Simulation summary

Compound  Space group  System  experimental value  Method  Remark  Result
Ba4Ru3O10  Cmce  -  ordered moment 1 μB (for Ru, neutron powder diffraction)  GGA-PBE  -  spin magnetic moment μ<sub>S</sub> on the ruthenium atom 0.81 μ_B
gamma-CuI  F-43m  on the r2SCAN+rVV10 structure  band gap 3.1 eV (approximate value)  PBEsol-1/2  -  calculated energy gap 2.85 eV
alpha-BeH2  Ibam  -  -  GGA-PBEsol  -  G (polycrystalline average) 27.9 GPa; isotropic Young's modulus 62.9 GPa; isotropic Poisson ratio ν 0.128; c<sub>11</sub> 55.0 GPa; c<sub>12</sub> 3.0 GPa; c<sub>13</sub> 3.5 GPa
chalcopyrite CuInSe<sub>2</sub>  I-42d  -  shear modulus 21.81 GPa (polycrystal, 295 K, from pulse-echo speeds of sound), Young's modulus 68.8 GPa (chalcopyrite, ultrasound), Poisson's ratio 0.35 (polycrystal, 295 K, from pulse-echo speeds of sound)  PBE+D3  -  G (polycrystalline average) 21.2 GPa; isotropic Young's modulus 57.0 GPa; isotropic Poisson ratio ν 0.343; c<sub>11</sub> 76.5 GPa; c<sub>12</sub> 52.2 GPa; c<sub>13</sub> 52.3 GPa
D022 VNi3  I4/mmm  -  volume 11.14 Å³/atom (diffraction)  HSE  -  volume per atom 10.8 Å³ per atom
As2 Cd4 I3  Pa-3  -  volume 30.46 Å³/atom (diffraction)  SCAN  -  volume per atom 31.2 Å³ per atom
spinel HgCr<sub>2</sub>Se<sub>4</sub>  -  -  -  PBE+D3  D3 may have made this false  formation energy from the elements -0.49 eV atom⁻¹
NaCl-type YbTe  -  -  bulk modulus 46 GPa  optB86b-vdW  -  B<sub>0</sub> 44 GPa